Within r2SCAN meta-GGA, GaZnRh2 in P4/mmm is found to have a volume per atom of 13.4 Å^3/atom.
Within r2SCAN meta-GGA, NbLi7O6 in R3 is found to have a volume per atom of 9.2 Å^3/atom.
KAg7(P2O7)4 in C2 was studied in r2SCAN meta-GGA, where its volume per atom equals 12.8 Å^3/atom.
Ta63HfN64 in Fm-3m (no spin) was studied in r2SCAN meta-GGA, where its volume per atom equals 10.7 Å^3/atom.
Within r2SCANh, Mg8Hg8Zn16OS31 in Cm is found to have a volume per atom of 21.4 Å^3/atom.
Within r2SCAN meta-GGA, Cu4Ba3Sb4 in Immm is found to have a volume per atom of 25.7 Å^3/atom.
Ir5Mg3Si2 in P4/mbm was studied in r2SCAN meta-GGA, where its volume per atom equals 14.9 Å^3/atom.
Within r2SCAN+rVV10, La2PbSe4 in I-42d is found to have a volume per atom of 27.1 Å^3/atom.
Hg5Te4S in R3m was studied in r2SCAN+rVV10, where its volume per atom equals 32.8 Å^3/atom.
SnZn2SiN4 in Pmn2_1 was studied in r2SCAN meta-GGA, where its volume per atom equals 11.7 Å^3/atom.
Sn2Te3O8 in Cmcm was studied in r2SCAN meta-GGA, where its volume per atom equals 17.0 Å^3/atom.
Ti15ThSr8Ba8O48 in Imm2 was studied in r2SCANh, where its volume per atom equals 12.8 Å^3/atom.
ScSr8Ba23O32 in P4/mmm was studied in r2SCAN0, where its volume per atom equals 19.7 Å^3/atom.
Within HSE06 hybrid DFT, ditin trioxide in R-3 is found to have a volume per atom of 18.8 Å^3/atom.
In the lab, CaC2 (P-1) shows a volume of 16.32 Å³/atom (diffraction). Within r2SCAN+rVV10, monoclinic calcium dicarbide-III is found to have a volume per atom of 16.0 Å^3/atom.
Within r2SCANh, NaAg7Al8O16 in P1 is found to have a volume per atom of 12.6 Å^3/atom.